Calculated properties

Co₃Ni₄Pd (C2/m)
functional: AM05
electronic density of states near the Fermi level (within about 0.2 eV): 1.141 states/eV per atom
degree of spin polarisation around EF: -71.92 %
highest spin magnetic moment among all atomic sites: 1.716 Bohr magnetons

SSe₉Sn₃Zr₂ (P3m1)
functional: HSE06+D3(BJ)
calculated minimum vertical band gap: 1.574 eV

Se₃V₂ (C2/m), -1.6% [010] uniaxial strain
functional: r2SCAN+D3(BJ)
volume: 19.2 A^3/atom

CH3Cl (P21/c)
functional: rVV10
remark: doubtful: the cells may differ in a second way, such as a distortion that only some of them made, so their differences needn't come from the stated change
directional harmonic mean hole mass ⟨1/mh*⟩⁻¹: 3.247 mₑ

elemental bromine (C2/m), at 2 GPa
functional: DFT-LDA
volume: 26.8 A^3/atom
lab value: Br (Cmce) at ambient pressure: volume 32.57 Å³/atom (123 K, diffraction)

B₄Fe₃Mn (Pmm2)
functional: r²SCAN
total magnetic moment per atom: 1.04 μB/atom

Pb6S2SeTe3 (C2/m)
functional: GGA-PBEsol
formation energy from the elements: -0.44 eV per atom

trinickel silicide (Pm3̄m)
functional: DFT-LDA
volume: 10.1 A^3/atom